Calculated properties

Crystal  Space group  System  measured  Method  Remark  Result
AgSbSe  Pnma  -  -  SOGGA  -  V/N 28 A^3/atom
2H-tungsten(IV) sulfide  P6₃/mmc  -  highest zone-centre phonon 438.3 cm⁻¹ (powder, 300 K, infrared reflectance)  LDA  without LO-TO splitting  highest-frequency Γ mode without LO–TO splitting 441 cm^-1
SrV₂O₆ (strontium metavanadate)  C2/m  -  -  PBEsol  -  average of the 6 shortest interatomic distances from the Sr site 2.466 Å
Li2Ga  Cmcm  +1% uniaxial strain along [010]  -  LDA  -  mean density of states in a window of roughly ±0.2 eV centred on EF 0.232 states/eV per atom; strain energy Es 0.218 meV/atom; uniaxial tensile stress (negative in compression) 0.482 GPa
intermetallic Zr₈FeNi₃  P422  -  -  MACE-MPA-0 (machine-learned potential)  -  V/N 19 A^3/atom
L21 SnPd₂Hf  -  ε_biax = -0.8% in the (001) plane  -  PBEsol  -  mean density of states in a window of roughly ±0.2 eV centred on EF 0.402 states/eV per atom; mean carrier speed at the Fermi energy 5.211 10⁵ m/s; strain energy Es -0.313 meV/atom; ⟨σ∥⟩ (tension positive) 0.295 GPa
strontium calcium sulfide (SrCaS₂)  R3̄m  ε_biax = +1% in the (101̄0) plane  -  SCAN+rVV10  -  V/N 25 A^3/atom
intermetallic Ti₃RhZn₂  P4mm  -  -  r2SCAN  -  compression modulus 140 GPa
silver mercury indium selenide (AgHg₂InSe₄)  I4̄2m  -  -  LDA  -  V/N 27 A^3/atom
yttrium scandium indium nitride (Y₂Sc₂InN₅)  R3m  -  -  rev-vdW-DF2  -  CBM effective mass 0.34 m₀
indium gallium aluminum arsenide (InGa₂Al₃As₆)  P3m1  -  -  r2SCAN  doubtful  average electronic part of the relative permittivity 9.634; long-wavelength refractive index n∞ averaged over polarisation directions 3.104
Y2NiZn  P4/mmm  -  -  r2SCAN  -  density 6.024 g/cc; mean nearest-neighbour distance 2.973 Å; a 3.454 Å; lattice parameter c 6.975 Å; average of the 8 shortest interatomic distances from the Ni site 2.945 Å